1. Re1 S1 Te1 [F-43m, No. 216], (001)-oriented surface, thickness t = 15.0 Å: DFT (PBE) (remark: doubtful: it includes the strain energy of another functional's geometry) surface energy σ 0.47 J m-2
2. YScAlN3 [P3m1], (11-20) surface, 6.4 Å film: DFT (PBEsol) electron affinity (EA) 2.06 eV
3. tetradymite-type Sb2SeTe2 [R-3m, No. 166], isolated sheet, 2L: revPBE+D3 calculated minimum direct band gap 0.486 eV [lab value: bulk Sb2SeTe2 (R-3m): band gap 0.34 eV (296 K, optical transmission)]
4. Mo1 Pt1 S3 Se1 [Pm, No. 6]: r2SCAN+rVV10 net magnetization 0.01 Bohr magnetons per atom
5. CdS, (11-20) film, about 8 Å thick: HSE03 electron affinity (EA) 4.01 eV
6. Ge1 Si1 [C2/c, No. 15], (110)-oriented surface, 9.9 Å layer with hydrogen surface passivation: DFT (PBE) E_vac − E_VBM 4.76 eV
7. B1 Co1 Fe1 [Fmmm, No. 69]: AM05 D(E) averaged from about 0.4 eV below to about 0.4 eV above E_F 0.838 states/eV per atom, spin polarisation near the Fermi level -31.63 %, max. atomic spin moment m_s 1.907 μB
8. Nb1 Si6 W2 [Fmmm, No. 69], (001)-oriented surface, thickness t = 20.5 Å: rev-vdW-DF2 (remark: doubtful: it includes the strain energy of another functional's geometry) surface energy σ 2.61 J m-2